{"formula": "Ca2ScNbO6", "sg": "R3", "xc": "DFT-r2SCAN", "remark": "without LO-TO splitting", "highest phonon wavenumber at q = 0 (without LO–TO splitting) [1/cm]": 800}
{"formula": "LiSbTe2", "sg": "R-3m", "xc": "r2SCAN+rVV10", "remark": "without LO-TO splitting", "highest phonon wavenumber at q = 0 (without LO–TO splitting) [1/cm]": 215}
{"formula": "ordered Zr0.5Ti0.5O2", "sg": "P2_12_12", "xc": "DFT-r2SCAN", "remark": "without LO-TO splitting", "highest phonon wavenumber at q = 0 (without LO–TO splitting) [1/cm]": 791, "experimental value": "Zr0.5Ti0.5O2 (alloy, Pbcn): highest zone-centre phonon = 799 cm⁻¹ (Raman spectroscopy)"}
{"formula": "BaY2Se4", "sg": "Pnma", "xc": "r2SCAN+rVV10", "remark": "without LO-TO splitting", "highest phonon wavenumber at q = 0 (without LO–TO splitting) [1/cm]": 230}
{"formula": "Cs2TlAlF6", "sg": "Fm-3m", "xc": "DFT-r2SCAN", "remark": "without LO-TO splitting", "highest phonon wavenumber at q = 0 (without LO–TO splitting) [1/cm]": 537}
{"formula": "KCuThTeS2", "sg": "Cmcm", "xc": "DFT-r2SCAN", "remark": "without LO-TO splitting", "highest phonon wavenumber at q = 0 (without LO–TO splitting) [1/cm]": 276}
{"formula": "columbite TiO2", "xc": "DFT-r2SCAN", "remark": "without LO-TO splitting", "highest phonon wavenumber at q = 0 (without LO–TO splitting) [1/cm]": 822, "experimental value": "TiO2 (rutile, P42/mnm): highest zone-centre phonon = 826 cm⁻¹ (B2g, highest Raman-active mode)"}
{"formula": "Na2Be3Al2F14", "sg": "P21/m", "xc": "r2SCAN+rVV10", "remark": "without LO-TO splitting", "highest phonon wavenumber at q = 0 (without LO–TO splitting) [1/cm]": 947}
{"formula": "RuAsP", "sg": "Pmn2_1", "xc": "r2SCAN+rVV10", "remark": "without LO-TO splitting", "highest phonon wavenumber at q = 0 (without LO–TO splitting) [1/cm]": 454}
{"formula": "AlSb", "sg": "F-43m", "xc": "r2SCAN+rVV10", "remark": "without LO-TO splitting", "highest phonon wavenumber at q = 0 (without LO–TO splitting) [1/cm]": 317, "experimental value": "highest zone-centre phonon = 319 cm⁻¹ (infrared reststrahlen reflectivity)"}
{"formula": "Sc2GaSe2F5", "sg": "I-4m2", "xc": "DFT-r2SCAN", "remark": "without LO-TO splitting", "highest phonon wavenumber at q = 0 (without LO–TO splitting) [1/cm]": 515}
{"formula": "CsSrCl3", "sg": "Pnma", "xc": "r2SCAN+rVV10", "remark": "without LO-TO splitting", "highest phonon wavenumber at q = 0 (without LO–TO splitting) [1/cm]": 250}
{"formula": "K7Na3Cl10", "sg": "Cmmm", "xc": "DFT-PBEsol", "remark": "without LO-TO splitting", "highest phonon wavenumber at q = 0 (without LO–TO splitting) [1/cm]": 200}
{"formula": "NaSn2Br5", "sg": "C2/c", "xc": "r2SCAN+rVV10", "remark": "without LO-TO splitting", "highest phonon wavenumber at q = 0 (without LO–TO splitting) [1/cm]": 186}
{"formula": "rock-salt AgBr", "sg": "Fm-3m", "xc": "DFT-r2SCAN", "remark": "without LO-TO splitting", "highest phonon wavenumber at q = 0 (without LO–TO splitting) [1/cm]": 83, "experimental value": "highest zone-centre phonon = 79 cm⁻¹ (290 K, far-infrared reflection)"}
{"formula": "Pb2MgF6", "sg": "Aea2", "xc": "DFT-r2SCAN", "remark": "without LO-TO splitting", "highest phonon wavenumber at q = 0 (without LO–TO splitting) [1/cm]": 499}